Calculated properties

We ran r²SCAN+rVV10 on K2PdH4 (I4/mmm) and found that its orientation-averaged dn/dp is 22.72 10⁻³ per GPa, its maximum stress-optic constant C is 9.8 per TPa, its maximum M2 (longitudinal acoustic mode) is 10.23 10⁻¹⁵ s³/kg and its largest Brillouin scattering figure of merit n⁷p²/ρv is 140.6 10⁻⁹ m² s/kg.
We ran DFT-HSE06 on Cs2TlAgBr6 (Fm-3m) and found that its theoretical Eg is 0.00 eV. Measurements on Cs2TlAgBr6 (Fm-3m) find a band gap of 0.95 eV.
When tin selenide (P21/m) is calculated with r²SCAN, averaged at 300 K, the ⟨mh*⟩ is 0.16 mₑ. When SnSe (orthorhombic Pnma (layered, black-phosphorus-like)) is measured, the hole mass is 0.2 m_e (Shubnikov-de Haas oscillations).
We ran DFT-r2SCAN on WBe2 (Fd-3m) and found that its average volume per atom is 10.4 Å3/atom.
We ran r²SCAN+rVV10 on Ba5Te4I6 (P4/n) and found that its net spin moment is 0.00 Bohr magnetons per atom.
We ran r²SCAN, of the electrons alone, at long wavelengths on InHfF7 (Cmcm) and found that its refractive index is 1.454 and its birefringence Δn is 0.062.
When Li3NbO4 (Pmmn) is calculated with DFT-HSE06, the average volume per atom is 10.4 Å3/atom. As measured, Li3NbO4 (C2/m) has a volume of 9.48 Å³/atom (300 K, diffraction).
When LaAcGa2O6 (Imm2) is calculated with DFT-r2SCAN, the net spin moment is 0.00 Bohr magnetons per atom.
We ran DFT-PBEsol on LiMg2Pt (Fm-3m) and found that its heat of formation is -0.59 eV/atom.
We ran QSGW on RhBO3 (R-3c) and found that its QSGW direct band gap is 4.09 eV.
We ran r²SCAN+rVV10 with independent particles and HSE06's gap, at 589 nm on KNbO2F2 (P21/m) (gap: HSE06, wavelength: 589, thickness: 500) and found that its refractive index n at 589 nm (below the direct band gap) is 1.73 and its Δn at 589 nm (for hν < direct Eg) is 0.206.
We ran DFT-HSE06 on Cs4RbAu2Cl3 (Amm2) and found that its theoretical Eg is 1.79 eV.
When BaMg2PbH2 (P-3m1) is calculated with HSE06 with spin-orbit coupling, the SOC-included electronic gap at the HSE06 level is 0.00 eV, the E_inv (HSE06, negative for inverted bands) is 0.75 eV and the topological bandgap Eg,topo (HSE06) is 0.00 eV.
We ran DFT-r2SCAN on ZrNbGaC (P-6m2) and found that its frequency of the lowest-lying optic mode at the zone centre is 77 cm⁻¹ and its ω_max(Γ) without LO-TO splitting is 594 cm⁻¹.
We ran PBEsol, Reuss's bound at 300 K on Zr2NbC3 (P-3m1) and found that its PBEsol Reuss bulk modulus KR at 300 K is 255.8 GPa.
We ran DFT-PBE on CsTiCuAs2 (I-4m2) and found that its calculated density is 5.00 g/cc, its decomposition energy ΔEd (compound minus competing phases) is -76 meV per atom and its cohesive energy of the solid is 3.72 eV/atom.